Calculated properties

α-tungsten
functional: revTPSS
atomic volume: 15.5 Å^3/atom
measured: volume 15.85 Å³/atom (298 K, diffraction)

3R-molybdenum disulfide [R3m, rhombohedral]
functional: PBE+D3(BJ)
atomic volume: 17.2 Å^3/atom
measured: volume 17.61 Å³/atom (diffraction)

SnPbSTe [Pmm2, orthorhombic]
functional: PET-OMAD-S (machine-learned potential)
atomic volume: 29.2 Å^3/atom

ZnCd$_{5}$S$_{6}$ [R3, rhombohedral], ε$_{biax}$ = -1% in the (0001) plane
functional: Stillinger-Weber (force field)
atomic volume: 23.6 Å^3/atom

LaPdGa2 [Cmmm]
functional: MACE-MPA-0 (machine-learned potential)
atomic volume: 21.7 Å^3/atom

rock-salt titanium nitride [Fm$\bar{3}$m, cubic], ε$_{biax}$ = +3.6% in the (001) plane
functional: SevenNet-l3i5 (machine-learned potential)
atomic volume: 10.1 Å^3/atom
measured: unstrained TiN (Fm-3m): volume 9.51 Å³/atom (diffraction)

ReWTe$_{4}$ [P$\bar{6}$m2, hexagonal], under 3 GPa
functional: rVV10
atomic volume: 25.2 Å^3/atom

zinc-blende AlAs [F-43m]
functional: PBE
atomic volume: 23.6 Å^3/atom
measured: volume 22.67 Å³/atom (diffraction)

GaInCu$_{2}$O$_{4}$ [P$\bar{3}$m1, trigonal]
functional: PET-OMat-S+D3(BJ) (machine-learned potential)
atomic volume: 12.5 Å^3/atom

Sn$_{2}$ZnMg$_{3}$O$_{8}$ [R$\bar{3}$m, rhombohedral]
functional: PET-OMat-S (machine-learned potential)
atomic volume: 11.7 Å^3/atom

ScTiN2 [P4/mmm]
functional: PET-OMat-S (machine-learned potential)
atomic volume: 10.5 Å^3/atom

Ba2CoMoO6 [Fm-3m], at 10 GPa
functional: SevenNet-l3i5 (machine-learned potential)
atomic volume: 12.8 Å^3/atom
measured: Ba2CoMoO6 (Fm-3m) at ambient pressure: volume 13.22 Å³/atom (diffraction)

PbMgCa$_{2}$Ge$_{2}$ [I$\bar{4}$, tetragonal]
functional: MACE-MPA-0 (machine-learned potential)
atomic volume: 28.4 Å^3/atom

ordered Ga$_{1.5}$Al$_{0.5}$O$_{3}$ [Cm, monoclinic], ε$_{biax}$ = +1.5% in the (001) plane
functional: PET-OMat-S (machine-learned potential)
atomic volume: 10.8 Å^3/atom

MoW$_{2}$Ta [C2/c, monoclinic]
functional: EAM (force field)
atomic volume: 16.3 Å^3/atom

AlGa$_{2}$LuO$_{6}$ [R3, rhombohedral]
functional: MACE-MPA-0+D3(BJ) (machine-learned potential)
atomic volume: 10.2 Å^3/atom